{"formula": "orthorhombic hafnium germanide (HfGe)", "sg": "Cmcm, orthorhombic", "case": "(110) face, d_slab = 10.4 Å", "xc": "MS-PBEl", "remark": "doubtful: it includes the strain energy of another functional's geometry", "surface energy γ [J/m^2]": 2.18}
{"formula": "orthorhombic cesium tin fluoride (CsSnF3)", "sg": "Pnma, orthorhombic", "case": "(010) face, d_slab = 4.5 Å", "xc": "HISS+SOC", "ionization potential [eV]": 6.46}
{"formula": "hexagonal iron aluminum germanide (Fe3Al2Ge)", "sg": "P63/mmc, hexagonal", "case": "point defect Ni_{Fe}, site fraction 1/18", "xc": "DFT (PBEsol)", "substitutional energy [eV]": -0.27}
{"formula": "tetragonal scandium titanium niobium germanide (Sc2TiNbGe2)", "sg": "P-4m2, tetragonal", "case": "(001) face, d_slab = 14.6 Å", "xc": "r2SCAN meta-GGA", "average DOS within approximately ±0.2 eV of the Fermi level [states/eV per atom]": 0.583}
{"formula": "orthorhombic intermetallic Ag2CuAl4", "sg": "Imm2, orthorhombic", "case": "(010) face, d_slab = 5.8 Å", "xc": "DFT (PBEsol)", "remark": "doubtful: the cell's symmetry or starting geometry may have kept it from a lower structure", "surface energy γ [J/m^2]": 1.21}
{"formula": "SrScAgTe3", "sg": "P21/m", "case": "(001) surface, 9.5 Å film", "xc": "HISS+SOC", "calculated VBM–CBM gap [eV]": 1.89}
{"formula": "rhombohedral intermetallic TaNb3W3Mo", "sg": "R3m, rhombohedral", "case": "neutral point defect Mo_{Nb} (next to 6 Nb and 2 W), 32 atoms/cell", "xc": "DFT (PBEsol)", "average DOS within approximately ±0.4 eV of the Fermi level [states/eV per atom]": 0.645}
{"formula": "orthorhombic bismuth aluminum oxide (BiAlO3)", "sg": "Pcca, orthorhombic", "case": "(001) face, d_slab = 9.8 Å", "xc": "HISS+SOC", "electron affinity [eV]": 3.43}
{"formula": "orthorhombic perovskite TiBaO3", "xc": "PET-MAD-S 1.6 (machine-learned potential)", "cell volume per atom [Å³/atom]": 13.0, "measured": "volume = 12.87 Å³/atom (diffraction)"}
{"formula": "monoclinic CuNaP6O16", "sg": "C2/m, monoclinic", "xc": "HSE06 hybrid DFT", "calculated VBM–CBM gap [eV]": 4.28}
{"formula": "orthorhombic intermetallic YIrZn", "sg": "Cmcm, orthorhombic", "case": "(100) face, d_slab = 8.3 Å", "xc": "r2SCAN+SOC", "average DOS within approximately ±0.2 eV of the Fermi level [states/eV per atom]": 0.438}
{"formula": "orthorhombic intermetallic Au7AgIn6Sn2", "sg": "Pmm2, orthorhombic", "case": "point defect Zn_{Sn} (next to 2 Ag and 5 Au), site fraction 1/4", "xc": "r2SCAN meta-GGA", "a [angstrom]": 3.668, "unit-cell parameter b [angstrom]": 8.536, "c-axis lattice parameter [angstrom]": 10.68, "average nearest-neighbor distance at the 7-coordinate dopant site [angstrom]": 2.798, "per-atom volume change ΔV/V_0 [%]": -1.914}